Computed values

compound, symmetry, experiment, method, remark, net magnetic moment [μB/atom]
hexagonal NaSrNi2O6, P-6m2, -, r²SCAN, the magnetic order is undecided, 0.10
hexagonal CsMn2Cd2As3, P6_3/mmc, -, r2SCAN+rVV10, -, 0.00
tetragonal neodymium oxybromide, P4/nmm, -, PBE, 4f moments left out, 0.00
orthorhombic CsCrCu3As2, Pnma, -, r2SCAN+rVV10, -, 0.00
monoclinic BaLaLuBe2O6, Cm, -, r²SCAN, -, 0.00
tetragonal Fe2CoGe, P4/nmm, "Fe2CoGe (F-43m): saturation moment per atom = 1.35 μB (polycrystal, 5 K, SQUID magnetometry at 5 T)", r²SCAN, -, 1.53
Pb2MgWO6, Pnnm, -, r²SCAN, -, 0.00
orthorhombic calcium selenite, Pnma, -, PBE, -, 0.00